First-principles data

Formula  Space group  System  Functional  Remark  Theoretical band gap [eV]  measured
AsB3O6  C2  +1% uniaxial strain along [001]  GLLB-SC  -  7.21  -
molybdenum (Mo)  I4/mmm, tetragonal  -  PW91  -  0.00  Mo (Im-3m): band gap 0 eV (a metal, no gap)
Zn₃S₂Te  P3m1, trigonal  -  PBE0  -  1.78  -
Sb4Se3Te3  Pm  -3% uniaxial strain along [100], other dimensions held  PBE+D3  -  0.15  unstrained Sb2Se1.5Te1.5 (alloy): optical gap 0.09 eV (optical properties)
MnFe₆Co  P4/mmm, tetragonal  P4/mmm order with 100% unlike pairs  revPBE  -  0.00  -
A15 Nb3Ga  Pm-3n  -  RPBE  -  0.00  band gap 0 eV (A15, a metal, no gap)
orthorhombic calcium titanate  Pnma, orthorhombic  -  HSE06  -  3.89  band gap 3.5 eV (perovskite, approximate)
Zr₃GeO₈  P2/m, monoclinic  on the lattice of Sn3GeO8  LDA  -  2.08  -
GeSi₂O₆  C222, orthorhombic  +1% uniaxial strain along [010]  PBE  -  4.28  -
W3Ru8Al  R3m  on the lattice of Nb3Ru8Al  PBEsol  -  0.00  -
Au4InSb  R3  -  LAK  -  0.00  -
TiNiCuAl  P4mm  +2.4% biaxial strain in the (001) plane, other dimensions held  PBE  -  0.00  -
Ba3HfTi2O9  Amm2  -  HSE06  -  4.08  -
Au₂P₃  C2/m, monoclinic  -  HSEsol  doubtful: the gap is so narrow that the bands may be crossed or inverted  0.12  -
Pt₅InAs  P4/mmm, tetragonal  -  r²SCAN+rVV10  -  0.00  -
Li₄NCl  R3̄m, rhombohedral  -  PBEsol  -  1.72  -
MnZrO₃  R3c, rhombohedral  -3% biaxial strain in the (0001) plane, other dimensions held  PBE  -  1.62  -
SnSiO₄  Cmmm, orthorhombic  -  B3LYP  -  4.60  -
CeRhIn5  P4/mmm  -3.6% biaxial strain in the (001) plane  r²SCAN  -  0.00  unstrained CeRhIn5 (P4/mmm): band gap 0 eV (a metal, no gap)
hexagonal sodium antimonide  P6₃/mmc, hexagonal  -  GW (G0W0@PBEsol)  -  0.93  band gap 1.1 eV (hexagonal, n-type photocathode)
Hf₃IrSi₄  Pm, monoclinic  -  PBE  -  0.00  -
Ga₃Al₂As₄Sb  R3m, rhombohedral  -  HSE06  -  0.60  -
W₂SSe₂Te  P3m1, trigonal  -  HSE06@PBE  -  1.11  -
scandium niobate (ScNbO₄)  P4̄m2, tetragonal  on the lattice of YNbO4  PW91  -  1.93  unstrained ScNbO4 (monoclinic wolframite-type, P2/c): band gap 4.8 eV (powder, UV-vis diffuse reflectance)